First-principles data

- KF (No. 225), structure relaxed at the r²SCAN level: G₀W₀@r2SCAN calculated smallest direct band-gap energy E_g,dir 10.66 eV; vs expt.: band gap 10.8 eV
- CsSnI3 (Pnma), on the r2SCAN+rVV10 structure: HSE06 hybrid DFT (remark: it relaxed far from the starting structure) calculated smallest direct band-gap energy E_g,dir 1.06 eV